Volume, by material and method

HoMnO3 (P63cm): expt.: 12.43 Å³/atom (diffraction) | calculated: HSE 12.2 Å³/atom; GGA-PBE 12.42 Å³/atom; DFT-LDA 11.52 Å³/atom
YSeF (P21/m): expt.: 21.41 Å³/atom (diffraction) | calculated: r²SCAN 21.42 Å³/atom; r²SCAN+rVV10 21.16 Å³/atom; r²SCANh 21.44 Å³/atom
C4H8B8N2 (C2/c): expt.: 10.68 Å³/atom (173 K, diffraction) | calculated: r²SCAN+rVV10 9.98 Å³/atom
BaVS3 (P63/mmc): expt.: 21.97 Å³/atom (diffraction); 22.06 Å³/atom (diffraction) | calculated: SevenNet-l3i5 (machine-learned potential) 22.42 Å³/atom; DFT-LDA 20.11 Å³/atom; GGA-PBEsol 20.92 Å³/atom
Eu2W3O12 (C2/c): expt.: 13.89 Å³/atom (diffraction) | calculated: GGA-PBEsol 13.89 Å³/atom; HSE 14.12 Å³/atom; PBE0 14.1 Å³/atom
Fe3(PO4)2·8H2O (C2/m): expt.: 8.38 Å³/atom (diffraction) | calculated: r²SCAN+U+rVV10 8.06 Å³/atom
MnAsO4 (P21/c): expt.: 11.89 Å³/atom (293 K, diffraction) | calculated: r²SCAN+U 12.04 Å³/atom; r²SCAN 11.99 Å³/atom
LiZnP (F-43m): expt.: 16.08 Å³/atom (diffraction) | calculated: GGA-PBEsol 15.22 Å³/atom; PET-MAD-S 1.6 (machine-learned potential) 15.51 Å³/atom; GGA-PBE 15.84 Å³/atom